Computed values

According to BLYP+D3(BJ), cubic Sr$_2$Si has a G$_H$ of 16.93 GPa, a VRH-averaged elastic modulus E of 42.96 GPa, an elastic stiffness constant C$_{11}$ of 68.35 GPa, an elastic stiffness constant C$_{12}$ of 12.18 GPa and an elastic stiffness constant C$_{44}$ of 11.92 GPa.
As measured, C (Fd-3m) has a shear modulus of 535 GPa (diamond, Voigt-Reuss-Hill average), a Young's modulus of 1000 GPa (diamond, type IIa), a C11 of 1079 GPa (diamond, single crystal, 298 K, adiabatic), a C12 of 125.2 GPa (cubic, 298 K) and a C44 of 576 GPa (diamond, 300 K). At the LDA level, C [Fd-3m] shows a G$_H$ of 534.0 GPa, a VRH-averaged elastic modulus E of 1155 GPa, an elastic stiffness constant C$_{11}$ of 1083 GPa, an elastic stiffness constant C$_{12}$ of 149.0 GPa and an elastic stiffness constant C$_{44}$ of 584.0 GPa.
According to PET-OMat-S (machine-learned potential), BiSbO$_4$ [Cmmm] has a G$_H$ of 61.47 GPa and a VRH-averaged elastic modulus E of 160.7 GPa.
Measurements on HfO2 (P21/c) find a shear modulus of 109.2 GPa (powder, sonic resonance at room temperature) and a Young's modulus of 240 GPa (monoclinic, 298 K). Measurements on HfO2 (phase not stated) find a Poisson's ratio of 0.2. According to SevenNet-0 (machine-learned potential), monoclinic HfO2 [P21/c] has a G$_H$ of 90.47 GPa, a VRH-averaged elastic modulus E of 230.2 GPa, a total energy with respect to the Pca21 structure of -24.77 meV/atom, a Hill-averaged Poisson ratio of 0.272, a longitudinal sound velocity v$_l$ (polycrystalline) of 5.372 km s⁻¹ and an aggregate shear-wave velocity V$_S$ of 3.005 km s⁻¹.
At the PET-OMat-S (machine-learned potential) level, ErTiC$_4$ [Pmmm] shows a G$_H$ of 110.5 GPa, a VRH-averaged elastic modulus E of 275.9 GPa, a Hill-averaged Poisson ratio of 0.248, a longitudinal sound velocity v$_l$ (polycrystalline) of 6.540 km s⁻¹, an aggregate shear-wave velocity V$_S$ of 3.784 km s⁻¹ and a Debye temperature from elastic constants of 591.8 K.
At the SevenNet-l3i5 (machine-learned potential) level, Ni2MgSn [Fm-3m] shows a G$_H$ of 22.04 GPa, a VRH-averaged elastic modulus E of 62.18 GPa, an elastic stiffness constant C$_{11}$ of 123.3 GPa, an elastic stiffness constant C$_{12}$ of 112.1 GPa, an elastic stiffness constant C$_{44}$ of 49.78 GPa and a Hill-averaged Poisson ratio of 0.410.
Measurements on NbP (I41md) find a C11 of 350 GPa (tetragonal non-centrosymmetric, single crystal, 77 K, ultrasound pulse-echo) and a C33 of 280 GPa (tetragonal, 1.8 K, ultrasound pulse-echo with density). At the CHGNet 0.3.0 (machine-learned potential) level, NbP [I4$_1$md] shows a G$_H$ of 36.72 GPa, a VRH-averaged elastic modulus E of 102.3 GPa, an elastic stiffness constant C$_{11}$ of 214.7 GPa, an elastic stiffness constant C$_{12}$ of 134.9 GPa, an elastic stiffness constant C$_{13}$ of 137.4 GPa and an elastic stiffness constant C$_{33}$ of 189.5 GPa.
Experimentally, Pd (Fm-3m) has a shear modulus of 43 GPa (polycrystal, coarse-grained, fully dense), a Young's modulus of 124 GPa (in tension), a C11 of 221 GPa (fcc, single crystal), a C12 of 176 GPa (cubic, single crystal, 298 K, adiabatic) and a C44 of 71.73 GPa (cubic, single crystal, 300 K). According to MACE-MPA-0 (machine-learned potential), fcc Pd has a G$_H$ of 46.29 GPa, a VRH-averaged elastic modulus E of 125.1 GPa, an elastic stiffness constant C$_{11}$ of 170.7 GPa, an elastic stiffness constant C$_{12}$ of 125.5 GPa and an elastic stiffness constant C$_{44}$ of 74.48 GPa.
At the GFN1-xTB (tight binding) level, ordered AlP$_{0.25}$As$_{0.75}$ [Pmm2] (lattice parameters set to Ga$_4$PAs$_3$ values) shows a G$_H$ of 25.27 GPa, a VRH-averaged elastic modulus E of 61.97 GPa, a Hill-averaged Poisson ratio of 0.226, a longitudinal sound velocity v$_l$ (polycrystalline) of 4.729 km s⁻¹, an aggregate shear-wave velocity V$_S$ of 2.813 km s⁻¹ and a Debye temperature from elastic constants of 323.1 K.
At the MACE-MPA-0 (machine-learned potential) level, CaCdAl [P-62m] shows a G$_H$ of 25.30 GPa, a VRH-averaged elastic modulus E of 62.72 GPa, an elastic stiffness constant C$_{11}$ of 69.58 GPa, an elastic stiffness constant C$_{12}$ of 17.64 GPa, an elastic stiffness constant C$_{13}$ of 32.38 GPa and an elastic stiffness constant C$_{33}$ of 57.66 GPa.
According to PET-OMat-S (machine-learned potential), Hf$_4$Tl$_3$ [P6/mmm] has a G$_H$ of 58.52 GPa, a VRH-averaged elastic modulus E of 146.8 GPa, an elastic stiffness constant C$_{11}$ of 173.3 GPa, an elastic stiffness constant C$_{12}$ of 69.91 GPa, an elastic stiffness constant C$_{13}$ of 50.13 GPa and an elastic stiffness constant C$_{33}$ of 208.2 GPa.
At the PET-MAD-S 1.6+D3(BJ) (machine-learned potential) level, Cd$_2$ZnCl$_6$ [P-3m1] shows a G$_H$ of 11.43 GPa, a VRH-averaged elastic modulus E of 29.68 GPa, an elastic stiffness constant C$_{11}$ of 62.07 GPa, an elastic stiffness constant C$_{12}$ of 28.64 GPa, an elastic stiffness constant C$_{13}$ of 10.78 GPa and an elastic stiffness constant C$_{33}$ of 25.84 GPa.
At the MACE-MPA-0 (machine-learned potential) level, CaZnO$_2$ [P3m1] shows a G$_H$ of 21.97 GPa, a VRH-averaged elastic modulus E of 60.84 GPa, an elastic stiffness constant C$_{11}$ of 125.0 GPa, an elastic stiffness constant C$_{12}$ of 76.94 GPa, an elastic stiffness constant C$_{13}$ of 74.25 GPa and an elastic stiffness constant C$_{33}$ of 98.19 GPa.
At the r²SCAN level, SnHfO$_4$ [Cmmm] shows a G$_H$ of 105.2 GPa, a VRH-averaged elastic modulus E of 272.3 GPa, a Hill-averaged Poisson ratio of 0.294, a longitudinal sound velocity v$_l$ (polycrystalline) of 6.662 km s⁻¹ and an aggregate shear-wave velocity V$_S$ of 3.598 km s⁻¹.
At the MACE-MPA-0 (machine-learned potential) level, NbWTaSi$_6$ [Fmm2] shows a G$_H$ of 150.7 GPa and a VRH-averaged elastic modulus E of 372.1 GPa.
According to rev-vdW-DF2, Janus SnSSe has a G$_H$ of 19.25 GPa, a VRH-averaged elastic modulus E of 48.44 GPa, an elastic stiffness constant C$_{11}$ of 103.4 GPa, an elastic stiffness constant C$_{12}$ of 29.39 GPa and an elastic stiffness constant C$_{13}$ of 16.98 GPa.
According to SevenNet-0 (machine-learned potential), ordered Ta$_{0.5}$Nb$_{0.5}$C [P-6] has a G$_H$ of 80.50 GPa, a VRH-averaged elastic modulus E of 221.5 GPa, an elastic stiffness constant C$_{11}$ of 375.1 GPa, an elastic stiffness constant C$_{12}$ of 261.1 GPa, an elastic stiffness constant C$_{13}$ of 230.1 GPa and an elastic stiffness constant C$_{33}$ of 486.6 GPa.
At the WC level, BaPbF$_6$ [R-3m] shows a G$_H$ of 21.17 GPa, a VRH-averaged elastic modulus E of 56.33 GPa, an elastic stiffness constant C$_{11}$ of 85.05 GPa, an elastic stiffness constant C$_{12}$ of 39.49 GPa and an elastic stiffness constant C$_{13}$ of 31.30 GPa.
According to PET-OMat-S (machine-learned potential), Ba$_2$Cu$_3$As$_2$O$_2$ [I4/mmm] has a G$_H$ of 37.98 GPa, a VRH-averaged elastic modulus E of 95.02 GPa, an elastic stiffness constant C$_{11}$ of 126.5 GPa, an elastic stiffness constant C$_{12}$ of 40.10 GPa, an elastic stiffness constant C$_{13}$ of 45.56 GPa and an elastic stiffness constant C$_{33}$ of 73.55 GPa.
At the GGA-PBE level, ordered ZnS$_{0.5}$Se$_{0.5}$ [P-4m2] shows a G$_H$ of 30.02 GPa, a VRH-averaged elastic modulus E of 77.82 GPa and a total energy with respect to the P3m1 structure of -5.93 meV/atom.
As measured, Si (Fd-3m) has a shear modulus of 66.2 GPa, a Young's modulus of 165 GPa, a C11 of 165.6 GPa (cubic, single crystal), a C12 of 64 GPa (cubic, single crystal, 298 K, adiabatic) and a C44 of 79.62 GPa (cubic, single crystal, 298 K). At the LDA level, diamond cubic Si shows a G$_H$ of 65.81 GPa, a VRH-averaged elastic modulus E of 160.9 GPa, an elastic stiffness constant C$_{11}$ of 163.9 GPa, an elastic stiffness constant C$_{12}$ of 63.13 GPa and an elastic stiffness constant C$_{44}$ of 78.68 GPa.
According to SevenNet-l3i5 (machine-learned potential), AuHgGe8 [C222] has a G$_H$ of 9.23 GPa and a VRH-averaged elastic modulus E of 26.27 GPa.
According to MACE-MPA-0 (machine-learned potential), YSc2Al2P5 [R3m] has a G$_H$ of 49.41 GPa, a VRH-averaged elastic modulus E of 126.2 GPa, an elastic stiffness constant C$_{11}$ of 164.0 GPa, an elastic stiffness constant C$_{12}$ of 59.12 GPa, an elastic stiffness constant C$_{13}$ of 58.31 GPa and an elastic stiffness constant C$_{33}$ of 167.9 GPa.
At the PET-OMAD-S (machine-learned potential) level, TiSiC$_2$ [P6$_3$mc] shows a G$_H$ of 77.32 GPa, a VRH-averaged elastic modulus E of 203.1 GPa, an elastic stiffness constant C$_{11}$ of 319.7 GPa, an elastic stiffness constant C$_{12}$ of 105.3 GPa, an elastic stiffness constant C$_{13}$ of 122.9 GPa and an elastic stiffness constant C$_{33}$ of 289.9 GPa.